Compound & Symmetry & Case & Method & Remark & Result & lab value \\
\hline
Ba2Sb2S5 & Pca21 & - & r²SCAN+rVV10 & - & total magnetic moment per atom 0.00 μ_B/atom & - \\
Nb6IrGa & Pm-3 & - & DFT-r2SCAN & - & formation enthalpy -0.38 eV atom⁻¹ & - \\
ordered MgSe$_{0.5}$S$_{0.5}$ & R$\bar{3}$m & - & r²SCAN+rVV10 & - & mass density 3.51 g/cm^3; E$_{hull}$ (compound itself excluded from the hull) 13 meV per atom; E$_{coh}$ per atom 3.93 eV atom⁻¹ & - \\
Sc$_2$Te (101) surface & Pnma & - & DFT-r2SCAN & - & surface energy σ 0.98 J/m² & - \\
Zn$_3$BeS$_4$ (11$\bar{2}$0) surface & R3m & - & DFT-r2SCAN & - & r2SCAN molecular adsorption energy of H$_2$ -0.07 eV & - \\
KBaPO4 & Pnma & - & r²SCAN+rVV10 & - & modulus of rigidity (G) 34 GPa; Young's modulus of elasticity 87 GPa & - \\
Cu2Ga2Te3Se & C2 & - & DFT-HSE06 & - & calculated smallest direct band-gap energy E$_g$,dir 1.32 eV & - \\
Mg$_2$Ga$_2$SeS$_4$ & P$\bar{3}$m1 & - & r²SCAN+rVV10 & - & total magnetic moment per atom 0.00 μ_B/atom & - \\
RbPrZnSe$_3$ & Cmcm & - & DFT-HSE06 & 4f levels left out & calculated band gap E$_g$ 2.85 eV & - \\
V$_3$Ga$_2$C & P4$_1$32 & Cl$_{\mathrm{i}}$ & DFT-r2SCAN & with one C atom pushed out of its site & relaxation volume of one Cl interstitial 23.0 Å³ & - \\
LaIr5 & P6/mmm & - & DFT-PBEsol & - & total magnetic moment per atom 0.00 μ_B/atom & - \\
Sc2SbS & R-3m & - & r²SCAN+rVV10 & - & total magnetic moment per atom 0.00 μ_B/atom & - \\
CaBiCrO$_5$ & Pbca & - & r²SCAN+U & - & E$_f$(V_O) at the surface 2.09 eV & - \\
Nb5Si3 & P63/mcm & (0001) surface & DFT-PBEsol & - & surface energy σ 2.21 J/m² & - \\
Ho$_3$CrO$_6$ & R$\bar{3}$ & - & r²SCAN+U & - & formation enthalpy -3.63 eV atom⁻¹ & - \\
CaFe2O4-type strontium yttrium oxide & - & - & r²SCAN+rVV10 & - & atomic volume 14.5 Å^3/atom & volume 14.58 Å³/atom (diffraction) \\
CuTa2Te4 & Pm & (10-2) surface & DFT-r2SCAN & - & surface energy σ 0.33 J/m² & - \\
NaAgBi & P-6m2 & - & DFT-r2SCAN & - & modulus of rigidity (G) 17 GPa; Young's modulus of elasticity 45 GPa & - \\
Cu2Ga2Te3S & C2 & - & r²SCAN with spin-orbit coupling & - & bandgap computed using r2SCAN with SOC 0.73 eV & - \\
Bi$_6$O$_8$Se & R$\bar{3}$ & - & the study of doping limits (r²SCAN, against HSE06's band edges) & - & p-type dopability limit above the valence band edge 1.16 eV & - \\
lead scandium antimonate & Imm2 & - & DFT-HSE06 & - & calculated smallest direct band-gap energy E$_g$,dir 4.15 eV; calculated SOC-corrected band gap 3.70 eV; mass density 8.32 g/cm^3; E$_{hull}$ (compound itself excluded from the hull) 37 meV per atom & - \\
ScWN$_3$ & Cc & NSP calculation & DFT-r2SCAN & - & atomic volume 11.6 Å^3/atom & - \\
ordered Mg$_{0.5}$Cd$_{0.5}$O & R$\bar{3}$m & Ag$_{\mathrm{i}}$ & DFT-r2SCAN & may include the filling of a band & E$_{bind}$ (single Ag interstitial) -6.60 eV & - \\
C$_4$O$_2$N$_{10}$ & P2$_1$/c & - & DFT-HSE06 & - & calculated smallest direct band-gap energy E$_g$,dir 3.68 eV & - \\